Calculated properties

- tetragonal MgSn$_{3}$Cd$_{2}$O$_{6}$ in P4mm, #99: HSE06@PBE calculated minimum direct band gap 1.546 eV
- aluminium nitride, -1% biaxial strain in the (0001) plane: PBE static dielectric constant ε$_{0}$ 8.6 [measured: unstrained AlN (hexagonal, P63mc): static permittivity = 8.5]
- rock-salt zinc telluride in Fm$\bar{3}$m, #225: PBEsol ΔH$_{f}$ -0.16 eV/atom [measured: ZnTe (F-43m): formation enthalpy = -117.6 kJ/mol]
- orthorhombic SnCd$_{2}$Se$_{2}$Te in Immm, #71: MACE-MPA-0 (machine-learned potential) (remark: without LO-TO splitting) top zone-centre optical mode 131 cm-1
- tetragonal LaLuAl$_{2}$O$_{6}$ in I$\bar{4}$2m, #121, on the lattice of LaBiAl2O6: PBEsol calculated minimum direct band gap 3.745 eV
- monoclinic nickel diarsenide in C2/c, #15: PBEsol lowest q = 0 optical phonon frequency ν$_{opt}$ (minus sign if imaginary) 39.75 cm-1
- palladium: PBE c$_{44}$ 64.00 GPa, Hill-averaged Poisson ratio 0.382, aggregate compressional wave velocity V$_{P}$ 4.437 km s⁻¹, polycrystalline shear wave velocity 1.941 km s⁻¹, elastic Debye temperature θ$_{D}$ 262.9 K [measured: C44 = 71.2 GPa (fcc, 0 K), Poisson's ratio = 0.38 (polycrystalline average), longitudinal speed of sound = 4540 m/s (fcc, 293 K), transverse speed of sound = 2.005 km/s (cubic, 0 K), Debye temperature = 275 K (fcc, calorimetric, approximate)]
- orthorhombic Mg$_{2}$CdZn$_{2}$O$_{5}$ in Imm2, #44: r2SCAN (remark: without LO-TO splitting) top zone-centre optical mode 609 cm-1
- hexagonal Gd2O3 in P-3m1, +2.4% uniaxial strain along [0001]: PBE volume 14.6 Å³ per atom [measured: unstrained Gd2O3 (Ia-3): volume = 15.70 Å³/atom (diffraction)]
- Hg4Zn4S7Se in P3m1, -4.5% uniaxial strain along [0001]: PW91 (remark: doubtful: it includes the strain energy of another functional's geometry) elastic strain energy 12.64 meV per atom
- PtCuAl3 in P3m1, +1% biaxial strain in the (0001) plane: PET-OMAD-S (machine-learned potential) lowest q = 0 optical phonon frequency ν$_{opt}$ (minus sign if imaginary) 100.2 cm-1
- ordered W₀.₅Mo₀.₅PBr in P-6m2: rev-vdW-DF2 volume 18.6 Å³ per atom
- monoclinic Pb$_{3}$GeO$_{4}$ in Cm, #8: HSE06@PBE calculated minimum direct band gap 2.404 eV
- Sr2CrReO6 in Fm-3m, -1.2% biaxial strain in the (111) plane: SevenNet-0 (machine-learned potential) elastic strain energy 2.500 meV per atom, mean in-plane stress (negative in compression) -2.722 GPa
- layered perovskite Na$_{2}$La$_{2}$Ti$_{3}$O$_{10}$, +3% biaxial strain in the (001) plane: PBEsol calculated minimum direct band gap 2.067 eV [measured: unstrained Na2La2Ti3O10 (I4/mmm): band gap = 3.5 eV (powder)]
- trigonal MgZnO$_{2}$ in P3m1, #156: PBEsol volume 11.9 Å³ per atom
- monoclinic TiVO$_{4}$ in P2$_{1}$/c, #14: r2SCAN (remark: doubtful) N(E) within ~0.4 eV of E$_{F}$ 0.339 states/eV per atom, spin polarization near the Fermi level 98.15 %
- monoclinic WTi$_{3}$Si$_{3}$Ge in Pm, #6, +1.2% biaxial strain in the (001) plane: RPBE+SOC N(E) within ~0.2 eV of E$_{F}$ 0.571 states/eV per atom
- orthorhombic barium disulfide in Cmce, #64: r²SCAN+D3(BJ) D$_{calc}$ 3.709 g/cm^3, average nearest-neighbour interatomic distance 2.461 angstrom, lattice constant a 16.42 angstrom, lattice parameter b 9.389 angstrom, unit cell dimension c 9.359 angstrom, minimum nearest-neighbour distance for Ba 3.148 angstrom [measured: BaS2 (YbS2 type, C2/c): density = 3.84 g/cm³ (single crystal, X-ray density, X-ray diffraction)]
- monoclinic Ta$_{2}$Nb$_{5}$C$_{7}$ in C2/m, #12, C2/m order with 38% unlike pairs: PW91 (remark: doubtful: it includes the strain energy of another functional's geometry) ΔH$_{f}$ -0.64 eV/atom
- tetragonal HfZr$_{3}$O$_{8}$ in I$\bar{4}$2m, #121: PBEsol volume 11.0 Å³ per atom
- hexagonal niobium monophosphide in P$\bar{6}$m2, #187: PBEsol (remark: without LO-TO splitting) top zone-centre optical mode 368 cm-1 [measured: NbP (I41md): highest zone-centre phonon = 391 cm⁻¹ (single crystal, Raman at room temperature)]
- hexagonal GdCo$_{3}$B$_{2}$ in P6/mmm, #191, +3% uniaxial strain along [0001]: PBE N(E) within ~0.2 eV of E$_{F}$ 0.619 states/eV per atom, spin polarization near the Fermi level 11.65 %, maximum spin magnetic moment on a single atom 7.147 μB
- Zr2VRu3Si3 in Amm2, -1.5% uniaxial strain along [100]: PBEsol (remark: doubtful) maximum spin magnetic moment on a single atom 0.530 μB